Calculated properties

| Formula | Symmetry | Method | Result | experiment |
|---|---|---|---|---|
| Ba2ZrSnO6 | Fm-3m, cubic | G0W0 from r2SCAN, before the exciton | calculated E_g (G0W0, no excitonic correction) 6.37 eV | - |
| orthorhombic-II ZrO2 | - | PBE | D_calc 6.62 g/cm³; E_compound − E_competing phases 115 meV per atom; cohesive energy 7.45 eV atom⁻¹ | ZrO2 (monoclinic, P21/c): cohesive energy 7.63 eV per atom (atomization enthalpy at 298 K, thermochemical cycle); ZrO2 (phase not stated): density 5.82 g/cm³ (300 K) |
| tetragonal double perovskite Sr2GaSbO6 | - | HSE06 | calculated bandgap energy 3.2 eV | band gap 3.83 eV (B-site ordered tetragonal double perovskite, powder, 300 K, diffuse reflectance) |
| ZrCo2Be | Fm-3m, cubic | r2SCAN | maximum local moment m_max 1.03 μB; magnetisation μ_0M 0.00 T; unsigned degree of spin polarisation at E_F 0.0 %; energy of the lowest non-ferromagnetic order relative to the ferromagnetic state -34 meV per magnetic atom | - |